Within DFT (PBE), h-ScN is found to have a harmonic average of the effective mass of holes over crystal directions of 0.339 m0.

Substitutional arsenic on the silicon site (As_Si) in Ge3Si (space group #115) (substituted fraction x = 1/8) was studied in SCAN, where its theoretical widest gap in the density of states around EF equals 0.402 eV and its theoretical occupied-unoccupied gap equals 0.000 eV.

Within DFT-LDA, zinc-blende ZnS (remark: doubtful: it includes the strain energy of another functional's geometry) is found to have a formation energy from the elements of -0.9 eV atom⁻¹. In the lab, ZnS (F-43m) shows a formation enthalpy of -206 kJ/mol (zincblende, 298.15 K).

Within r2SCAN meta-GGA, a thin film exposing the (110) face of LiAg (around 11 Å in thickness) is found to have a workfunction of 3.5 eV.

Within r2SCAN meta-GGA, a neutral bismuth vacancy (V_Bi) in BiTaN2S (space group #187) (30-atom cell, chemical potentials of the pure elements) is found to have an E_f of 1.8 eV.

Within DFT (PBEsol), the BiSb(11-20) surface (space group #160) (11.0 Å thick film) is found to have an electron affinity of 4.2 eV.

Within PW91, the CoCu3(111) surface (space group #221) (4.1 Å thick film) (remark: doubtful: it includes the strain energy of another functional's geometry) is found to have a specific surface energy of 1.4 J m⁻².

θ-TaN was studied in DFT (PBE), where its DOS near EF (about ±0.4 eV) equals 0.055 states/eV per atom.

A sheet of Sn3PtSe8 (space group C2/m) (1 layer) was studied in DFT-LDA, where its theoretical lowest direct band-gap energy E_dir equals 0.868 eV.

A thin film exposing the (010) face of WZrSi2 (~10 Å thick, indexed on the ordered crystal's axes, outermost Zr replaced by V) was studied in DFT (PBE), where its theoretical electronic band gap equals 0.0 eV.

In3GaAl2As2Sb4 (space group #5) was studied in MACE-MPA-0 (machine-learned potential) (remark: doubtful: the cell and its end members may not have kept one structure), where its enthalpy of mixing ΔH_mix from the F222 end members In2AlAsSb2 and Ga2AlAsSb2 equals 3.067 meV atom⁻¹.

Within HSE03, substitutional indium on the vanadium site (In_V) (next to 3 Se and 3 Te) in V2S2SeTe (space group #156) (with 8.33% indium) is found to have a net spin magnetization integrated over the cell of 13.79 Bohr magnetons and a largest atomic spin magnetic moment of 1.809 Bohr magnetons.

ZrTaB2 (space group R-3m) was studied in PET-MAD-S 1.6 (machine-learned potential), where its elastic tensor component C44 equals 143.1 GPa, its Voigt-Reuss-Hill Poisson ratio ν_VRH equals 0.223, its polycrystalline longitudinal sound velocity equals 6.073 km/s, its shear sound speed (polycrystalline) equals 3.625 km/s and its Debye characteristic temperature from elastic data equals 502.4 K.

the BaGa2As2(010) surface (space group #14) (14.8 Å thick film) was studied in HSE06@PBE, where its electron affinity equals 2.4 eV.

Within RPBE, the beta-PtI2(010) surface (8.5 Å thick film) is found to have an ionization energy of 5.4 eV.

beta1-Ni3Si was studied in DFT (PBE), where its average Fermi velocity equals 1.633 10⁵ m/s.

the α-Sn(111) surface (space group #227) (11.3 Å slab, dangling bonds saturated with H) was studied in r²SCAN+rVV10, where its theoretical electronic band gap equals 0.3 eV. As measured, bulk Sn (Fd-3m) has a band gap of 0 eV (at an unstated temperature).

Within PET-OMAD-S (machine-learned potential), ZrHfC2 (space group #123) is found to have a mean atomic volume of 12 Å3/atom.

Within DFT (PBE), the ScAlO3(11-20) surface (space group #148) (7.6 Å thick film) is found to have an electron affinity of 2.9 eV.

Within DFT (PBE), YSc2InN4 (space group #119) is found to have a lowest q = 0 optical phonon frequency ν_opt (minus sign if imaginary) of 133.6 1/cm.

A neutral tellurium vacancy (V_Te) (next to 3 Tl) in TlGaGe2Te2 (space group #160) (24-atom cell, chemical potentials of the pure elements) was studied in DFT-LDA, where its E_f equals 1.0 eV.

A neutral S vacancy in LuNaSSe (space group I41md) (32-atom cell, from the pure elements) was studied in DFT (PBE), where its E_f equals 4.5 eV.

Within r2SCAN meta-GGA, the (111) surface of K (space group Im-3m) (12.1 Å film) is found to have a workfunction of 2.2 eV. As measured, K (Im-3m) has a work function of 2.3 eV (approximate).

A nanosheet of bulk Janus 3R-MoSSe (1L nanosheet) was studied in HSE06@PBE (remark: doubtful), where its electron affinity equals 3.1 eV.

Within DFT-LDA, the zircon-type HfSiO4(110) surface (4.7 Å thick film) is found to have an ionization energy of 8.1 eV.

The (001) surface of CdSe (space group Fm-3m) (14.3 Å film) was studied in DFT (PBEsol) (remark: doubtful), where its DOS near EF (about ±0.2 eV) equals 0.175 states/eV per atom.

Within r2SCAN meta-GGA, a neutral Y-on-Sc antisite (site 2 of 2) in Y3Sc2AlN6 (space group P3m1) (36-atom cell, from the pure elements) (remark: doubtful: it includes the strain energy of another functional's geometry) is found to have an E_f of 0.5 eV.

Bi substituting for As in thortveitite-type Mg2As2O7 (space group C2/m) (1 in 6) was studied in DFT-LDA, where its theoretical widest gap in the density of states around EF equals 1.824 eV and its theoretical occupied-unoccupied gap equals 1.824 eV.

Within rVV10, the β-CuCl(11-20) surface (7.5 Å thick film) is found to have an electron affinity of 4.1 eV.

Within DFT-LDA, substitutional bismuth on the tin site (Bi_Sn) in t-BaSnF4 (substituted fraction x = 1/4) is found to have a theoretical widest gap in the density of states around EF of 2.454 eV and a theoretical occupied-unoccupied gap of 0.000 eV.

the rock-salt NaF(001) surface (space group #225) (13.9 Å thick film) was studied in revPBE+D3(BJ), where its specific surface energy equals 0.6 J m⁻².

A neutral sulfur vacancy (V_S) in paraelectric SbSI (24-atom simulation cell) was studied in vdW-DF-cx, where its theoretical widest gap in the density of states around EF equals 1.416 eV and its theoretical occupied-unoccupied gap equals 1.416 eV. Measurements on undoped SbSI (paraelectric, Pnma) find an optical gap of 1.95 eV (300 K, optical absorption edge).